{"formula": "CrB-type ScSi", "xc": "DFT-r2SCAN", "cell length a [Å]": 3.995, "unit-cell edge length b [Å]": 9.894, "observed": "a = 3.988, b = 9.882, c = 3.659 Å (powder, experimental cell quoted from ICSD 42946, on the paper's own axes)"}
{"formula": "2H-SnS2", "xc": "PBE+D3", "cell length a [Å]": 3.669, "c-axis length [Å]": 5.806, "observed": "a = 3.649 Å (powder X-ray diffraction)"}
{"formula": "LuCo3", "sg": "R-3m, #166", "xc": "DFT-r2SCAN", "cell length a [Å]": 4.969, "c-axis length [Å]": 23.593, "observed": "a = 4.955, c = 24.101 Å (PuNi3 type, X-ray diffraction)"}
{"formula": "Pb4V2O4(Se2O5)(SeO3)4", "sg": "Fdd2", "xc": "rev-vdW-DF2", "cell length a [Å]": 12.323, "unit-cell edge length b [Å]": 24.871, "c-axis length [Å]": 13.022, "observed": "a = 12.215, b = 25.029 Å (single crystal, 296 K, single-crystal X-ray diffraction, on the paper's own axes)"}
{"formula": "CdTe", "xc": "HSE06+D3", "cell length a [Å]": 6.447, "observed": "a = 6.48 Å (β, cubic)"}
{"formula": "hcp Cd", "sg": "P6_3/mmc, #194", "xc": "vdW-DF3-opt2", "cell length a [Å]": 2.970, "c-axis length [Å]": 5.702, "observed": "a = 2.97, c = 5.61 Å (hexagonal)"}
{"formula": "filled skutterudite PrRu4P12", "xc": "optB88-vdW", "cell length a [Å]": 8.138, "observed": "a = 8.042 Å (filled skutterudite, 300 K, synchrotron diffraction)"}
{"formula": "half-Heusler HfCoSb", "xc": "BLYP", "cell length a [Å]": 6.161, "observed": "a = 6.038 Å"}
{"formula": "Ni3V2O8", "sg": "Cmce, #64", "xc": "rev-vdW-DF2", "cell length a [Å]": 5.872, "unit-cell edge length b [Å]": 11.398, "c-axis length [Å]": 8.186, "observed": "a = 5.932, b = 11.385, c = 8.239 Å (299 K, diffraction, on the paper's own axes)"}
{"formula": "B2 ScRu", "sg": "Pm-3m, #221", "xc": "revTPSS", "cell length a [Å]": 3.178, "observed": "a = 3.203 Å (diffraction)"}
{"formula": "Ba2CuTeO6", "sg": "C2/m, #12", "xc": "DFT-PBEsol", "cell length a [Å]": 10.258, "unit-cell edge length b [Å]": 5.677, "c-axis length [Å]": 10.153, "lattice parameter β [°]": 107.65}
{"formula": "IrSe2", "sg": "Pnma, #62", "xc": "AM05", "cell length a [Å]": 20.912, "unit-cell edge length b [Å]": 3.757, "c-axis length [Å]": 5.926, "observed": "a = 20.94, b = 3.74, c = 5.93 Å (diffraction, on the paper's own axes)"}
{"formula": "baryte (BaSO4)", "xc": "PBE0", "cell length a [Å]": 8.904, "unit-cell edge length b [Å]": 5.505, "c-axis length [Å]": 7.194, "observed": "a = 8.881, b = 5.454, c = 7.157 Å (293 K, diffraction, on the paper's own axes)"}
{"formula": "BaPd(IO3)4", "sg": "P1, #1", "xc": "LAK", "cell length a [Å]": 5.842, "unit-cell edge length b [Å]": 7.431, "c-axis length [Å]": 8.295, "α [°]": 105.38, "lattice parameter β [°]": 95.14, "γ [°]": 111.99}
{"formula": "KEuGeS4", "sg": "P2_1, #4", "xc": "revPBE+D3", "cell length a [Å]": 6.587, "unit-cell edge length b [Å]": 6.409, "c-axis length [Å]": 8.671, "lattice parameter β [°]": 108.74}
{"formula": "1:2 ordered perovskite Ba3MgNb2O9", "xc": "HSE06+D3", "cell length a [Å]": 5.712, "c-axis length [Å]": 7.013, "observed": "a = 5.776, c = 7.089 Å (perovskite, ceramic)"}